trigonal HgBe3S3Se (P3m1) by PBE => elastic constant C13 38.50 GPa, elastic constant C33 182.8 GPa, elastic constant C44 36.61 GPa
RuRhAl2 (P4/mmm) by PET-OMat-S (machine-learned potential) => shear modulus (Hill average) 110.7 GPa, Young's modulus (Hill average) 279.2 GPa, elastic constant C11 343.3 GPa, elastic constant C12 115.5 GPa, elastic constant C13 127.0 GPa, elastic constant C33 326.6 GPa
trigonal Te (P3121) by PBE+D3(BJ) (remark: doubtful) => mean distance to the nearest neighbour 2.936 Å, shortest distance from Te to its first shell of neighbours 2.936 Å, longest distance from Te to its first shell of neighbours 2.936 Å
D022 Ni3Ta by PET-OMat-S (machine-learned potential) => volume 12 Å³/atom; vs lab value: volume = 12.26 Å³/atom (diffraction)
monoclinic W2Mo2SeS7 (Cm), +3% (100) biaxial strain by PET-OMat-S+D3(BJ) (machine-learned potential) => energy relative to the unstrained cell 24.88 meV/atom, mean in-plane stress, positive in tension 7.231 GPa
Ba2TiSnO6 (Fm-3m), +2.25% biaxial strain in the (110) plane by HSE06 => calculated band gap 3.9 eV
trigonal SnGe9Si6 (P3m1) by PBE => lattice constant a 4.024 Å, lattice constant c 26.45 Å, density 4.213 g/cm³, mean distance to the nearest neighbour 2.450 Å, shortest distance from Sn to its first shell of neighbours 2.570 Å, longest distance from Sn to its first shell of neighbours 2.627 Å
trigonal Cd2MgS3 (P3m1) by HSE06@PBE => calculated smallest direct gap 2.539 eV